First-principles data

Task: estimate the DFT (r2SCAN) result for Pt2MgBaO6 in Amm2, #38.
Answer: me* 1.50 m0

Task: estimate the DFT-LDA result for H2InCl5 in P1, #1.
Answer: calculated E_gap 2.77 eV

Q: What does rSCAN give for hcp cadmium ([11-20] axis strained uniaxially by -2.25%)?
A: The average volume per atom is 22.5 Å^3/atom.
Measurements on unstrained Cd (P63/mmc) find a volume of 21.59 Å³/atom (diffraction).

Q: What does hybrid DFT (HSE06) give for LuMoO4Br in P-1 (+1.6% uniaxial strain along [001], other dimensions held)?
A: The calculated direct band gap is 3.477 eV, the elastic strain energy is 1.568 meV per atom and the applied uniaxial stress (σ > 0 for tension) is 1.777 GPa.

Q: What does SevenNet-0+D3(BJ) (machine-learned potential) give for H3OCl in R3m, #160?
A: The average volume per atom is 11.6 Å^3/atom.

Q: What does DFT (r2SCAN) give for Nb5TaZr2Se12 in P1, #1 (remark: doubtful)?
A: The direction-averaged hole mass mh (harmonic mean) is 4.260 m0.

Q: What does DFT (PBEsol) give for Bi4LuYLi6 in C2/m, #12 (remark: without LO-TO splitting)?
A: The ω_max(Γ) is 389 cm^-1.

Task: estimate the r2SCAN+SOC result for YLaMg in I4mm, #107.
Answer: enthalpy of formation -0.07 eV/atom

Q: What does DFT (PBEsol) give for AuCs2I in Fm-3m, #225?
A: The min. optical phonon freq. at Γ (imag. as negative) is 35.60 cm^-1, the relative permittivity εr (electronic contribution, averaged over directions) is 4.250, the mean long-wavelength refractive index is 2.062 and the birefringence n∥ − n⊥ relative to the optic axis is 0.000.

Q: What does DFT-LDA give for AlIn4N5 in I-4m2, #119?
A: The average volume per atom is 14.0 Å^3/atom.

Q: What does DFT (r2SCAN) give for Ca6Se3O2 in C2/m, #12?
A: The min. optical phonon freq. at Γ (imag. as negative) is 69.02 cm^-1.

Task: estimate the vdW-DF-C09 result for Ga3Ir2 in P-3m1, #164.
Answer: enthalpy of formation -0.30 eV/atom

Task: estimate the DFT (r2SCAN) result for Al4P3As in R3m, #160 (4 GPa).
Answer: unit-cell parameter a 3.850 Å, cell length c 37.73 Å, calculated density 2.836 g/cm^3, average nearest-neighbour interatomic distance 2.346 Å, shortest bond length from As to its first coordination sphere 2.386 Å and longest As–X distance (X = first-shell neighbor) 2.415 Å

Task: estimate the DFT (r2SCAN) result for cesium hexachlorogermanate (Cs2GeCl6) in Fm-3m, #225.
Answer: calculated E_gap 2.65 eV

Q: What does DFT-LDA give for BiAlCa2O6 in R3, #146 (remark: doubtful: it includes the strain energy of another functional's geometry)?
A: The enthalpy of formation is -2.70 eV/atom.

Task: estimate the hybrid DFT (HSE06) result for AuLaSb in P63mc, #186.
Answer: calculated E_gap 0.00 eV